Calculated properties

Task: estimate the r2SCAN result for a (01-12)-oriented surface of Hf2TiN3 (hafnium titanium nitride) [P-3m1, trigonal].
Answer: E_vac − E_F 2.25 eV

Task: estimate the r2SCAN result for a (112)-oriented surface of Fe-Co-Al compound Fe2CoAl [Immm, orthorhombic].
Answer: O adsorption energy (r2SCAN) -0.99 eV, C adsorption energy (r2SCAN) 1.75 eV and E_ads(C) − E_ads(O) (r2SCAN) 2.733 eV

Q: What does r2SCAN give for Y16Bi15CrO48 (yttrium bismuth chromium oxide) [P1, triclinic] (remark: with spin-orbit coupling)?
A: The energy relative to competing phases is 90 meV/atom.

Task: estimate the r2SCAN+rVV10 result for Hg4CdTe5 (mercury cadmium telluride) [I-4m2, tetragonal].
Answer: calculated bandgap 0.00 eV
In the lab, Hg0.8Cd0.2Te (alloy, F-43m) shows a band gap of 0.16 eV (298 K, optical absorption).

Task: estimate the r2SCAN result for the Ho-Fe-Al compound HoFe4Al8 [I4/mmm, tetragonal] (remark: 4f moments left out).
Answer: net magnetic moment μ 0.54 μB per atom

Q: What does r2SCAN give for Sr6P3N [R-3c, rhombohedral]?
A: The volume per atom is 30.1 Å³/atom.

Q: What does RPBE give for a (116)-oriented surface of Ca2Pt7AlAs3 (calcium platinum aluminum arsenide) [I-4m2, tetragonal] (remark: on (116), nearest to Al)?
A: The dissociative adsorption barrier of gas-phase O2 (RPBE) is 0.08 eV.

Q: What does HSE06 give for K16Na16(TeSO2)(TeO3)15 [P1, triclinic]?
A: The calculated band gap including spin-orbit coupling is 4.46 eV.

Q: What does r2SCAN give for Ba2O(SO4) [C2/m]?
A: The bulk elastic modulus is 36 GPa.

Task: estimate the RPBE result for a (20-1)-oriented surface of Nd-Cu-Ga compound Nd3CuGa3 [C2/m, monoclinic] (remark: on (20−1), C next to Nd, H to Ga and Nd).
Answer: dissociative adsorption barrier of gas-phase CH4 (RPBE) 1.183 eV, RPBE energy of the CH4 dissociation transition state relative to the gas-phase molecule and clean surface 1.18 eV and RPBE dissociative adsorption energy of CH4 (adjacent fragments) 0.52 eV

Q: What does the study of a defect in HSE06 (with r2SCAN's lattice and size correction) give for Tl on Sr's site in Sr5W3O14 [Aea2]?
A: The donor ionisation energy E_C − E_D calculated with HSE06 is 2.39 eV, the defect acceptor ionization energy E_A − E_V calculated with HSE06 is 1.51 eV and the HSE06 trap depth of the deepest defect level, relative to the nearest band edge is 1.51 eV.

Task: estimate the r2SCAN+rVV10 result for germanium difluoride (GeF2) [P212121, orthorhombic].
Answer: volume per atom 15.2 Å³/atom
As measured, it has a volume of 16.73 Å³/atom (diffraction).

Q: What does r2SCAN give for Mg2HfO4 (magnesium hafnium oxide) [C2/m, monoclinic]?
A: The volume per atom is 12.8 Å³/atom.

Task: estimate the r2SCAN result for Al15Ge16SbO48 [P312, trigonal].
Answer: G-modulus 65 GPa and modulus of elasticity 168 GPa

Q: What does r2SCAN give for a (101)-oriented surface of LaNi3Ge2 (lanthanum nickel germanide) [Imma, orthorhombic] (remark: on (101), with the saddle 0.09 eV below the gas)?
A: The r2SCAN activation energy for H2 dissociation from the gas phase is 0 eV.

Task: estimate the r2SCAN result for Mn2Si (manganese silicide) [P63/mmc, hexagonal].
Answer: calculated density 6.04 g/cm3, energy relative to competing phases 90 meV/atom, cohesive energy (E_coh) 3.97 eV/atom and N(E_F) 0.34 per eV per atom
As measured, Mn2Si (phase not stated) has a density of 6.2 g/cm³ (288 K).